Within HSE06 hybrid DFT, PtSiS in P2₁3 is found to have a calculated smallest valence-to-conduction band separation at the same k-point of 2.24 eV and a density of 8.80 g cm⁻³. Within r2SCAN meta-GGA, orthorhombic CsAgCl₂ is found to have a mean atomic volume of 30 A^3/atom. Experimentally, CsAgCl2 (Cmcm) has a volume of 29.84 Å³/atom (diffraction). Nb2PTe2 in P63/mmc was studied in r2SCAN+rVV10, where its largest principal plasma frequency equals 3.09 eV and its plasma frequency anisotropy (ω_p,max − ω_p,min) equals 1.84 eV. RbCu₃Br₂Cl₂ in C2 was studied in r2SCAN meta-GGA, where its heat of formation equals -0.9 eV atom⁻¹. Within r2SCAN+rVV10, Ni2SbTe2 in R3m is found to have a heat of formation of -0.3 eV atom⁻¹. NaCu₂Ge₂ in I4/mmm was studied in r2SCAN meta-GGA, where its density equals 5.75 g cm⁻³, its ΔE vs. competing phases equals 40 meV atom⁻¹, its E_coh equals 3.37 eV atom⁻¹ and its Fermi-level density of states equals 0.40 per eV per atom. TiFeGe in P6̄2m was studied in r2SCAN, from the Fermi surface, where its direction-averaged plasma frequency equals 2.10 eV. Within r2SCAN+D4, PtSe₂ in R3̄m is found to have a density of 8.56 g cm⁻³ and a ΔE vs. competing phases of 7 meV atom⁻¹. As measured, PtSe2 (P-3m1) has a density of 9.53 g/cm³. Within r2SCAN, for the best-conducting or the mean polarisation, LiMg₃Ge in P4/nmm is found to have an E_pl of the lowest plasmon mode (best-conducting or average polarization) of 12.04 eV. Within PBEsol with the coupling to phonons, Zr₃Cd in P4/mmm is found to have an electronic heat capacity coefficient γ_el of 14.00 mJ/(mol K²). Within r2SCAN meta-GGA, Cs₃AgO in P6₃/mmc is found to have a r2SCAN electronic dielectric constant of 4.76. Within vdW-DF3-opt2, Ca₂PtTe₂Cl₄ in P3̄m1 is found to have a mean atomic volume of 28 A^3/atom.